{"formula": "tetragonal MgZn2SiO5", "sg": "P4/nmm", "xc": "rigid-ion Morse (force field)", "elastic constant C44 [GPa]": 95.40, "highest zone-center phonon frequency of the computed cell [cm-1]": 974.4, "Poisson's ratio (Hill)": 0.291, "speed of sound (longitudinal, polycrystalline) [km s⁻¹]": 7.388, "transverse wave speed cT in a polycrystalline solid [km s⁻¹]": 4.013, "Debye temperature ΘD from the average sound velocity [K]": 608.8}
{"formula": "rhombohedral InGaO3", "sg": "R32", "case": "neutral vacant Ga site, 40 atoms per supercell", "xc": "PBE", "calculated largest gap near EF [eV]": 1.525, "calculated highest occupied to lowest unoccupied eigenvalue gap [eV]": 0.000, "experimental value": "undoped InGaO3 (β-Ga2O3 type, C2/m): band gap 3.3 eV (approximate)"}
{"formula": "trigonal Ni2AuInBi", "sg": "P3m1", "xc": "PBEsol", "bulk modulus B0 [GPa]": 115}
{"formula": "cubic germanium(IV) nitride", "sg": "I-43d", "case": "neutral Ge self-interstitial, 28-atom host supercell, N-rich regime", "xc": "PBE", "remark": "doubtful: it includes the strain energy of another functional's geometry", "E_f [eV]": 7.7}
{"formula": "NaLi5P2", "sg": "P3m1", "case": "(11-20) surface, 10.8 Å film", "xc": "HSE06", "E_vac − E_CBM [eV]": 2.0}
{"formula": "monoclinic ordered Hf0.5Zr0.5O2", "sg": "P21/m", "case": "(010) facet, 3.6 Å slab", "xc": "SevenNet-0+D3(BJ) (machine-learned potential)", "surface energy γ [J/m^2]": 1.2}
{"formula": "zinc-blende cadmium(II) selenide", "sg": "F-43m", "case": "(110) facet, 11.0 Å slab", "xc": "revPBE", "remark": "doubtful: it includes the strain energy of another functional's geometry", "surface energy γ [J/m^2]": 0.2}
{"formula": "cubic ordered Cs0.25Rb0.75H", "sg": "Pm-3m", "xc": "PBE", "hole effective mass mh* harmonically averaged over directions [mₑ]": 0.774}
{"formula": "trigonal WMoS3Se", "sg": "P3m1", "case": "neutral vacant Mo site, 24 atoms per supercell", "xc": "PBE+D3(BJ)", "average outward displacement of the defect's nearest neighbors [angstrom]": -0.054, "maximum change in position of a host atom [angstrom]": 0.099}
{"formula": "monoclinic ordered Hf0.5Zr0.5Se3", "sg": "Pm", "case": "ultrathin sheet, 1-layer slab", "xc": "PBE", "calculated minimum direct band gap [eV]": 0.548}
{"formula": "Hg", "sg": "Im-3m", "case": "(001) surface, 7.6 Å film", "xc": "WC", "surface energy γ [J/m^2]": 0.4}
{"formula": "cubic triiron aluminide", "sg": "Fm-3m", "xc": "r²SCAN", "max. atomic spin moment ms [Bohr magnetons]": 2.502, "experimental value": "ordered moment 2.16 μB (DO3, for Fe, 298 K, Fe_II site (8 Fe neighbours), spin moment, neutron diffraction)"}
{"formula": "trigonal Hf2NbN3", "sg": "P-3m1", "case": "(10-10) facet, 8.3 Å slab", "xc": "PBE", "surface energy γ [J/m^2]": 2.4}
{"formula": "InGaP2", "sg": "P3m1", "case": "(11-20) surface, 4.0 Å film", "xc": "r²SCAN", "calculated bandgap energy [eV]": 2.2, "experimental value": "bulk Ga0.5In0.5P (alloy, F-43m): band gap 1.9 eV (298 K, direct, disordered, lattice-matched to GaAs, spectroscopic ellipsometry)"}
{"formula": "WC-type tantalum mononitride", "case": "(11-20) facet, 5.9 Å slab", "xc": "PBEsol", "average nearest-neighbor distance ⟨dNN⟩ [angstrom]": 2.102, "film thickness t from the outermost nuclear positions [angstrom]": 4.177, "minimum nearest-neighbour distance [angstrom]": 2.047}
{"formula": "rhombohedral Ta2BP", "sg": "R-3m", "case": "(11-20) facet, 6.7 Å slab", "xc": "PBEsol", "density of states within about 0.2 eV of the Fermi energy [states/eV per atom]": 0.518}
{"formula": "rutile vanadium(IV) oxide", "case": "Bi dopant on a vanadium site, 1 of 8 replaced", "xc": "PBE", "lattice parameter a [angstrom]": 4.655, "length of lattice vector c [angstrom]": 2.961, "mean dopant–neighbour distance over the 6 closest atoms [angstrom]": 2.257, "atomic volume change ΔΩ/Ω0 [%]": 7.122}
{"formula": "β-zirconium monosilicide", "sg": "Cmcm", "case": "(010) facet, 19.9 Å slab", "xc": "PBE+SOC", "density of states within about 0.2 eV of the Fermi energy [states/eV per atom]": 0.580}
{"formula": "rhombohedral bismuth iodide", "case": "ultrathin sheet, 2-layer slab", "xc": "PBEsol+D3(BJ)", "ionisation energy [eV]": 6.1, "experimental value": "BiI3 (R-3): ionisation energy 6 eV (film, ultraviolet photoelectron spectroscopy)"}
{"formula": "tetragonal lithium selenogallate", "sg": "I-42d", "case": "(110) facet, 6.2 Å slab", "xc": "HSE06@PBE", "ionisation energy [eV]": 6.5}
{"formula": "rhombohedral GaAlO3", "sg": "R3c", "xc": "r²SCAN", "remark": "doubtful: it includes the strain energy of another functional's geometry", "ΔHf [eV/atom]": -2.7}
{"formula": "B1 niobium(IV) carbide", "case": "(001) facet, 8.9 Å slab", "xc": "PBE", "density of states within about 0.2 eV of the Fermi energy [states/eV per atom]": 0.394}
{"formula": "triclinic Zr3WO8", "sg": "P1", "xc": "vdW-DF-cx", "remark": "doubtful: it includes the strain energy of another functional's geometry", "mixing energy relative to ZrO2 and WO2 in the P21/c structure [meV per atom]": 65.80}
{"formula": "AlBN2", "sg": "R3m", "case": "(11-20) surface, 4.3 Å film", "xc": "PBEsol", "ionisation energy [eV]": 4.8}